DFT results

DFT (PBEsol) gives TaNbC2 (P-6m2) a heat of formation of -0.44 eV/atom.
DFT (PBEsol) gives Li2SnGeN2O2 (Pc) a heat of formation of -1.14 eV/atom.
rev-vdW-DF2 predicts that an ultrathin sheet of Bi4Sb2S9 (remark: doubtful: it includes the strain energy of another functional's geometry) has a heat of formation of -0.37 eV/atom.
DFT (PBE) predicts that Cu7Ni5Al4 (P-43m) has a heat of formation of -0.29 eV/atom.
RPBE gives Zn4Se3Te (Amm2) (remark: doubtful: it includes the strain energy of another functional's geometry) a heat of formation of -0.58 eV/atom.
r²SCAN+D3(BJ)-ATM predicts that Nb2Si3C5 (Imm2) (remark: doubtful: it includes the strain energy of another functional's geometry) has a heat of formation of 0.06 eV/atom.
MACE-MPA-0 (machine-learned potential) gives Cs4BiNbBr4Cl8 (C2/m) a heat of formation of -1.63 eV/atom.
DFT (PBE) gives CoNiSi2 (P21) (remark: doubtful: it includes the strain energy of another functional's geometry) a heat of formation of -0.50 eV/atom.
SevenNet-0 (machine-learned potential) gives gallium tantalate (GaTaO4) (Cmc21) a heat of formation of -2.30 eV/atom.
DFT (PBEsol) gives Cs3TlSn2Cl12 (P-4m2) a heat of formation of -1.47 eV/atom.
PET-OMat-S+D3(BJ) (machine-learned potential) predicts that Mg3ZnSe3Te (P1) has a heat of formation of -0.97 eV/atom.
r2SCAN meta-GGA gives D022 niobium trialuminide a heat of formation of -0.49 eV/atom.
DFT-LDA gives Ga4AlPAs4 (Imm2) (remark: doubtful: it includes the strain energy of another functional's geometry) a heat of formation of -0.36 eV/atom.
PET-OMat-S (machine-learned potential) gives an ultrathin sheet of Ga6TeSe5 a heat of formation of -0.54 eV/atom.
PET-OMat-S (machine-learned potential) gives NiPt7GeSi7 (Pm) a heat of formation of -0.61 eV/atom.
MACE-MPA-0 (machine-learned potential) predicts that InGa3PSb3 (Cm) has a heat of formation of -0.15 eV/atom.
DFT (PBE) gives CdHgSSe (R3m) (remark: doubtful: it includes the strain energy of another functional's geometry) a heat of formation of -0.38 eV/atom.
DFT (PBE) predicts that Ta2AsP (Pc) has a heat of formation of -0.72 eV/atom.
r2SCAN meta-GGA predicts that HfTiGa2As2 (C2) has a heat of formation of -0.56 eV/atom.
rVV10 gives WMoPt2 (Pmm2) (remark: doubtful: it includes the strain energy of another functional's geometry) a heat of formation of -0.19 eV/atom.
DFT (PBEsol) predicts that ZnSiSb2 (R3m) (remark: doubtful: it includes the strain energy of another functional's geometry) has a heat of formation of 0.22 eV/atom.
PBE+D3(BJ) gives a sheet of W4MoS10 (Cm) (1 layer) a heat of formation of -0.87 eV/atom.
Experiment gives TiCu (P4/nmm) a formation enthalpy of -22.2 kJ/mol (powder, calorimetry). DFT-LDA predicts that TiCu (P-6m2) (remark: doubtful: it includes the strain energy of another functional's geometry) has a heat of formation of 0.10 eV/atom.
r2SCAN meta-GGA gives NaMo3Se3 (P63/m) (remark: doubtful: it includes the strain energy of another functional's geometry) a heat of formation of -0.74 eV/atom.